Calculated properties

r2SCAN run on Pt5Sr [P6/mmm, #191] finished: atomic volume = 19 A^3/atom [experiment: volume 18.35 Å³/atom (diffraction)]
r2SCAN run on Fe2P2Th [I4/mmm, #139] finished: atomic volume = 15 A^3/atom
r2SCAN run on BaMg2Bi2 [P-3m1] finished: atomic volume = 34 A^3/atom [experiment: volume 33.63 Å³/atom (diffraction)]
r2SCAN run on HKSiSn [P3m1, #156] finished: atomic volume = 24 A^3/atom
r2SCAN run on AuRhTh2 [P2_1/m, #11] finished: atomic volume = 25 A^3/atom
r2SCAN run on Ca3Cl2O6Se2 [C2/m, #12] finished: atomic volume = 18 A^3/atom
r2SCAN+rVV10 run on SiNBr [Pca21] finished: atomic volume = 19 A^3/atom
r2SCAN run on CaMgSn [P4/nmm] finished: atomic volume = 27 A^3/atom [experiment: CaMgSn (Pnma): volume 26.68 Å³/atom (diffraction)]
r2SCAN+rVV10 run on AgPO3 [P21/c], no spin finished: atomic volume = 14 A^3/atom [experiment: AgPO3 (P21/c): volume 13.11 Å³/atom (diffraction)]
PBEsol run on Ba2HgTe [Fm-3m, #225] finished: atomic volume = 35 A^3/atom
r2SCAN run on Mg3Ti5C2O4 [R-3m] finished: atomic volume = 11 A^3/atom
PBEsol run on In2LiMg2 [Cmcm, #63] finished: atomic volume = 21 A^3/atom
r2SCAN+rVV10 run on Cs2F2O2Ti [Fmm2, #42] finished: atomic volume = 18 A^3/atom
r2SCAN run on Ba3SnH2 [Cmcm] finished: atomic volume = 33 A^3/atom
PBEsol run on Ge2InSr2 [P4/mbm, #127] finished: atomic volume = 26 A^3/atom
r2SCAN run on LuInF6 [Fm-3m] finished: atomic volume = 19 A^3/atom